Simulation summary

## orthorhombic ZrGeO4 [Cmmm]
PBEsol results
volume: 11.1 Å³/atom
lab value: ZrGeO4 (I41/a): volume 10.41 Å³/atom (diffraction)

## 1T-TiSe2 [P-3m1], sheet, 1 layer
PBE results
remark: doubtful: it includes the strain energy of another functional's geometry
formation energy: -1.12 eV/atom

## (010)-oriented orthorhombic LiNaH4N2 surface [Fdd2], 10.5 Å thick film
HSEsol results
electron affinity: 1.40 eV

## (11-20)-oriented rhombohedral GaAgNBr surface [R3m], 10.0 Å thick film
r²SCAN+D3(BJ)-ATM+SOC results
remark: doubtful: it includes the strain energy of another functional's geometry
surface energy: 0.43 J/m2

## CsCd4As3 [P4/mmm], Rb substituting for Cs, 1 in 4
PBE0@PBE results
theoretical widest gap near the Fermi level: 1.218 eV
theoretical gap between filled and empty levels: 1.218 eV

## In2Ga2S3Te [Cm], sheet, 1 layer
HSE06@PBE results
theoretical band gap: 1.89 eV

## monoclinic As2Sb2Se3Te3 [Cm], nanosheet, 1-layer slab
LDA results
remark: doubtful
ionization energy: 4.64 eV

## rhombohedral TiZrMg2S6 [R3], V_Mg[0] center (site 2 of 2), 40-atom supercell, elemental reference states
PBEsol results
remark: doubtful: it includes the strain energy of another functional's geometry
formation energy: 4.90 eV

## GeSi3C3Sn [Cm], neutral Ge vacancy, 32-atom cell
r2SCAN results
mean outward shift of the defect site's first shell of neighbours: -0.178 Å
largest shift of a host atom: 0.318 Å

## monoclinic ordered As2S1.5Se1.5 [Cm], nanosheet, 1-layer slab
PBEsol+D3(BJ) results
remark: doubtful
ionization energy: 5.30 eV

## (101)-oriented tetragonal In2Ni surface [I4/mcm], 10.3 Å thick film
PBE results
remark: doubtful
density of states within about 0.2 eV of the Fermi level: 0.569 states/eV per atom

## rhombohedral BiSnAu4 [R3], Pb_Bi center, 1-in-4 replacement
PBE results
lattice constant a: 5.654 Å
lattice constant c: 14.07 Å
mean distance from the doped site to its 16 nearest neighbours: 3.386 Å
change in volume per atom: -0.013 %

## orthorhombic ordered Hf0.75Zr0.25O2 [Pmm2], V_O[0] center (site 5 of 6), 24-atom supercell, elemental reference states
PBEsol results
remark: doubtful: it includes the strain energy of another functional's geometry
formation energy: 6.20 eV

## (11-20)-oriented rhombohedral ordered AlP0.5As0.5 surface [R-3m], 12.7 Å thick film
r2SCAN results
work function: 4.79 eV

## Sn2SSe2Te [Pm], sheet, 2 layers
r²SCAN+D3(BJ) results
remark: doubtful
ionization energy: 5.73 eV

## (11-20)-oriented trigonal Zn2SrN2 surface [P-3m1], 7.1 Å thick film
PBE results
theoretical band gap: 0.34 eV
lab value: bulk Zn2SrN2 (P-3m1): band gap 1.6 eV (powder)